Computed values

rhombohedral Cr₂O₃ (R3̄c), geometry: r2SCAN+U by RPA (remark: from antiferromagnetic bcc Cr and O₂ molecules) -> enthalpy of formation -2.29 eV per atom [experimental value: formation enthalpy = -1140 kJ/mol]
tetragonal Mo₂N (I4₁/amd) by DFT-PBE -> m_spin(Mo) 0.00 μ_B
cubic ScAu (Pm3̄m) by rev-vdW-DF2 -> enthalpy of formation -0.85 eV per atom [experimental value: formation enthalpy = -152 kJ/mol, or -0.789 eV/atom]
orthorhombic GdScS₃ (Pnma) by DFT-PBE -> enthalpy of formation -2.01 eV per atom
BaV2O6·H2O (P212121) by PBE+D3, Reuss's bound, as under hydrostatic pressure -> K_0 33 GPa
diopside (CaMgSi2O6) (C2/c) by r2SCAN+rVV10 -> atomization energy per atom 6.32 eV per atom
o-TbMnO₃ by B3LYP (remark: 4f levels left out) -> calculated band gap 3.17 eV [experimental value: smallest direct gap = 1.7 eV (single crystal, 295 K, ellipsometry)]
beta-Na₂S₂ (P6₃/mmc) by HSEsol -> unit cell dimension a 4.442 Å, lattice parameter c 10.106 Å [experimental value: a = 4.494, c = 10.228 Å (β, Li2O2 type, X-ray diffraction)]
orthorhombic Ba₂In₂Se₅ (Pbca) by AM05 -> calculated smallest direct gap 1.45 eV
orthorhombic RbCuZrS₃ (Cmcm), based on the r2SCAN crystal structure by HSE06 with spin-orbit coupling -> calculated band gap 1.50 eV [experimental value: band gap = 1.44 eV (diffuse reflectance)]
cubic perovskite KNiF₃ by DFT-PBEsol -> calculated band gap 1.31 eV [experimental value: band gap = 6.2 eV (cubic perovskite, approximate value)]
γ-TiAl (P4/mmm) by r2SCAN+rVV10 -> modulus of elasticity in shear (isotropic) 77.5 GPa, isotropic Young's modulus 191 GPa, ν_iso 0.229, c11 211 GPa, c12 63.4 GPa, c13 83.7 GPa [experimental value: TiAl (L1_0, P4/mmm): Young's modulus = 173 GPa (298 K); TiAl (γ, P4/mmm): shear modulus = 75.7 GPa (298 K), Poisson's ratio = 0.238]
orthorhombic CsSmGeSe₄ (P2₁2₁2₁), based on the r²SCAN-rVV10 crystal structure by G0W0 from r2SCAN (remark: 4f levels left out) -> calculated smallest direct gap 3.25 eV [experimental value: band gap = 2.2 eV]
rocksalt NaCl (Fm3̄m) by DFT-HSE06 -> total (electronic + ionic) dielectric constant 6.2 [experimental value: static permittivity = 6.12 (293 K)]
orthorhombic KV₂O₄(IO₃)₃ (Ima2) by B3LYP -> unit cell dimension a 13.809 Å, unit-cell edge length b 10.846 Å, lattice parameter c 8.412 Å [experimental value: a = 14.136, b = 10.201, c = 8.064 Å (293 K, diffraction, on the paper's own axes)]
zincochromite (ZnCr₂O₄) by optB86b-vdW -> volume per atom 10.3 Å^3/atom [experimental value: volume = 10.32 Å³/atom (298 K, diffraction)]
tetragonal Na₅Al₃F₁₄ (P4/mnc) by PET-OMATPES (a learned potential that was trained on r2SCAN), at its own relaxed structure and not DFT's -> volume per atom 11.3 Å^3/atom [experimental value: volume = 11.63 Å³/atom (diffraction)]
orthorhombic K₂CuNbS₄ (Fddd) by PBE+D3 -> unit cell dimension a 5.518 Å, unit-cell edge length b 12.865 Å, lattice parameter c 22.685 Å [experimental value: a = 5.585, b = 13.132, c = 23.126 Å (diffraction, on the paper's own axes)]
cubic GaV₄S₈ by DFT-HSE06 -> volume per atom 18.4 Å^3/atom [experimental value: volume = 17.34 Å³/atom (diffraction)]
orthorhombic NdFeO₃ by r2SCAN0 (remark: 4f moments left out) -> m_spin(Fe) 4.06 μ_B [experimental value: ordered moment = 4.57 μB (for Fe, 43 K)]
rocksalt YbAs by vdW-DF-cx -> K_0 66 GPa [experimental value: bulk modulus = 85 GPa (295 K, synchrotron powder X-ray diffraction under pressure)]
Pb2Nb2O3(SeO3)4 (C2/c) by DFT-PBE -> volume per atom 16.6 Å^3/atom [experimental value: volume = 15.45 Å³/atom (293 K, diffraction)]
MnP-type PdGe by DFT-r2SCAN -> enthalpy of formation -0.42 eV per atom
spinel ZnCo₂O₄ by vdW-DF2 (remark: without LO-TO splitting) -> highest optical phonon frequency at Γ 642 cm⁻¹ [experimental value: ZnCo2O4 (spinel, Fd-3m): highest zone-centre phonon = 686.31 cm⁻¹ (A1g, Raman-active modes only, cation-disordered electrodeposited film)]
tetragonal K₃NaSn₃Se₈ (P4/nbm) by DFT-PBE -> enthalpy of formation -0.78 eV per atom
orthorhombic LuNiSi₃ (Cmmm) by DFT-PBE -> volume per atom 15.9 Å^3/atom
cubic IrSn₂ (Fm3̄m) by BEEF-vdW -> volume per atom 22.6 Å^3/atom [experimental value: volume = 21.22 Å³/atom (diffraction)]
Laves phase CsBi2 (Fd-3m) by rev-vdW-DF2 -> volume per atom 38.1 Å^3/atom
Pd2Si (P-62m) by DFT (LDA) -> enthalpy of formation -0.77 eV per atom [experimental value: formation enthalpy = -240 kJ/mol (298 K)]
akimotoite (MgSiO3) (R-3) by MS2 -> unit cell dimension a 4.731 Å, lattice parameter c 13.539 Å [experimental value: a = 4.728, c = 13.559 Å (ilmenite type)]
pyrophanite (MnTiO₃) by PBE+D3 (remark: D3 may have made this false) -> unit cell dimension a 5.141 Å, lattice parameter c 14.307 Å [experimental value: a = 5.155, c = 14.18 Å (pyrophanite, ilmenite type, 298 K, X-ray diffraction)]
Fe2B2O5 (P-1), on the r2SCAN+U structure by B3LYP -> calculated band gap 3.49 eV [experimental value: band gap = 3.6 eV (absorption edge from diffuse reflectance)]